DFT results

- K2MgSiTe4 (No. 121): r²SCAN+rVV10 number of electrons in occupied 3p states per K atom 6.0, centroid of the occupied K 3p PDOS (E_VBM = 0) -13.74 eV, number of electrons in occupied 3p states per Si atom 2.5, number of electrons in occupied 5s states per Te atom 1.8, centroid of the occupied Te 5s PDOS (E_VBM = 0) -10.17 eV, number of electrons in occupied 5p states per Te atom 4.8
- Ca2O4Pu (No. 55): r2SCAN E above hull 36 meV per atom, cohesion energy 6.02 eV atom⁻¹, density ρ 6.44 g cm⁻³, spin-orbit-corrected formation energy per atom -3.362 eV atom⁻¹
- Cl4KTl2 (No. 12): r²SCAN+rVV10 energy separation ΔE to the next valence band 0.22 eV
- BaF6HgNi (No. 163): r²SCAN+U E above hull 55 meV per atom, density ρ 5.51 g cm⁻³, spin-orbit-corrected formation energy per atom -2.665 eV atom⁻¹
- TaZnGa2 (P4/mmm): r2SCAN g(EF) 0.42 per eV per atom
- AcCa2CuS4 (No. 63): r²SCAN shifted to the HSE06 gap real part of the refractive index for E ∥ a at 589 nm 2.53, b-axis refractive index at 589 nm 2.50, refractive index nc at 589 nm 2.41
- B6Be4O12Se (No. 217): r2SCAN electron effective mass 0.74 m_e
- AsNiSe (No. 29): r2SCAN cell volume per atom 16.6 Å³ per atom; vs experimental value: AsNiSe (P213): volume = 16.66 Å³/atom (diffraction)